First-principles data

SevenNet-l3i5 (machine-learned potential) gives Mg3Pt2Ag in P4/mmm a formation energy per atom of -0.67 eV per atom. SevenNet-0+D3(BJ) (machine-learned potential) predicts that SrAgSb in P6_3/mmc has a volume of 27.3 Å³/atom. Measurements on it find a volume of 27.93 Å³/atom (diffraction).